SmCo9Si2 (I41/amd): calculated and measured properties

Lattice constant a. Calculations give 9.684 Å with GGA-PBE. Measurements give 9.752 Å (diffraction).

Volume. Calculations give 12.29 Å³/atom with GGA-PBE and 12.36 Å³/atom with r²SCAN. Experiment gives 12.49 Å³/atom (diffraction).

Lattice constant c. Calculations give 6.288 Å with GGA-PBE. In the lab it is 6.304 Å (diffraction).